compound  space group  case  theory  calculated minimum vertical band gap [eV]  measured
Hg2Mg3S3Te2  I-4m2  -  DFT-HSE06  1.277  -
CuAsO4  C2/m  -  sX-LDA  2.698  -
SnGa4S7  Pc  -  GLLB-SC  3.826  band gap 3.1 eV
CuPt-ordered Ga2PAs  -  at 0.5 GPa  GLLB-SC  1.838  GaP0.5As0.5 (alloy, F-43m): smallest direct gap 2.04 eV (polycrystal, 1e+17 carriers per cm³, 300 K, electroreflectance)
VNO2F6  C2/m  -  mBJ  4.281  -
ZnHgCd2SeTe3  Pmm2  -  DFT-HSE06  1.038  -
PbZnSnS3  P3m1  on the lattice of PbCdSnS3  MS0  0.679  -
SrCu2O2  I41/amd  +1% biaxial strain in the (100) plane  rSCAN  2.065  SrCu2O2 (I41/amd): band gap 3.2 eV (p-type)
CH3BCl5NSi  P21/m  -  B3LYP  6.886  -
In2MgSe2Te2  C2  -3.6% biaxial strain in the (001) plane  evGW0@r²SCAN  2.128  -
SrMg2P2O8  R-3  -  B1WC  7.100  -
Si3Ge5  P-43m  -  B3LYP  1.674  -